Compound; Symmetry; System; lab value; Theory; Remark; Transverse speed of sound in a polycrystal [km/s]; Elastic Debye temperature [K]
CeRuSbO; P4/nmm; -; -; PBEsol; -; 2.391; 302.3
Zn4S2SeTe; Aem2; -; -; PET-OMAD-S (machine-learned potential); -; 2.409; 286.1
Cs2ZnClI3; Immm; -; -; PBEsol; -; 1.022; 100.8
BaMg2Hg3O6; C2/m; -; -; r2SCAN; -; 1.853; 246.1
indium gold oxide InAu3O6; P-1; -; -; PBEsol; doubtful: it relaxed to a cell whose proportions differ from the given one's by over 8%; 1.758; 247.8
orthorhombic InS; Pnnm; -; -; r2SCAN; -; 2.010; 227.7
beryllium copper lead telluride BeCu2PbTe4; Ama2; -; -; SevenNet-0 (machine-learned potential); -; 1.268; 139.3
TaNb2W5; Amm2; -; -; PET-MAD-S 1.6 (machine-learned potential); -; 2.268; 295.4
Cu2ZnGeS3Te; Aem2; -; -; PET-OMat-S (machine-learned potential); -; 2.388; 288.0
tungsten molybdenum chromium carbide WMo2CrC4; Cm; -; -; SevenNet-l3i5 (machine-learned potential); -; 3.945; 608.6
Ag2InGaO4; P312; -; -; MACE-MPA-0 (machine-learned potential); -; 2.429; 337.5
BeZnSiGeAs4; P1; -; -; SevenNet-0+D3(BJ) (machine-learned potential); -; 1.920; 236.2
intermetallic V3Fe2; C2/m; -; -; PBEsol; -; 3.671; 540.8
AgZnCdTlS4; Ama2; -; -; PET-OMat-S+D3(BJ) (machine-learned potential); -; 1.739; 203.4
Cu2B2S3Se; Pc; -; -; PET-OMAD-S (machine-learned potential); -; 3.612; 492.3
BeCd2SSe2; Imm2; -; -; PBEsol; -; 2.016; 237.8
ruthenium germanide RuGe; Pnma; -; -; PBEsol; -; 2.892; 395.7
manganese iridium germanide MnIr4Ge6; I-42m; at the lattice parameters of MnCo4Ge6; -; r2SCAN; -; 2.677; 369.8
C40 niobium disilicide; P6222; -; Debye temperature 688 K (single crystal, from elastic constants by resonant ultrasound spectroscopy); r2SCAN; -; 5.178; 695.3
silver thallium hafnium sulfide Ag3TlHfS4; P-43m; -; -; PBEsol; doubtful: two programs disagree under PBEsol; 0.988; 113.1
Hg2SnSiP4; Aem2; -; -; PET-MAD-S 1.6+D3(BJ) (machine-learned potential); -; 2.330; 272.8
GaBPAs; R3m; -; -; PBEsol; -; 4.012; 515.6
TlInSn2Bi2; P1; -; -; PET-OMat-S (machine-learned potential); -; 0.967; 104.5
CoNiCu3; Fmm2; Fmm2 order; -; EAM (force field); -; 2.595; 382.4
Ru2As3P; Pm; -; -; PBEsol; -; 3.911; 511.4
Cs2YbBrCl3; Cmmm; -; -; MACE-MPA-0 (machine-learned potential); -; 1.568; 154.1
calcium lanthanum iron germanide CaLaFe4Ge4; P4/mmm; -; -; PBEsol; -; 2.741; 359.0
Tl4HClBr2; P2/m; -; -; PBEsol; -; 0.966; 104.2
CaCd2SSe2; Imm2; -; -; PBEsol; -; 1.410; 155.3
iron aluminum silicide Fe9Al2Si; P-3m1; -; -; r2SCAN; -; 3.261; 475.8
palladium monotelluride; F-43m; -; PdTe (NiAs-type hexagonal, P63/mmc): Debye temperature 213 K (single crystal, calorimetric, low-temperature specific heat); PBEsol; -; 0.577; 66.06
MnSi; Pm-3m; -; MnSi (B20, P213): Debye temperature 534 K (polycrystal, calorimetric, zero field, 2-18 K fit including magnetic spin-wave term, relaxation calorimetry); r2SCAN; doubtful; 4.452; 673.2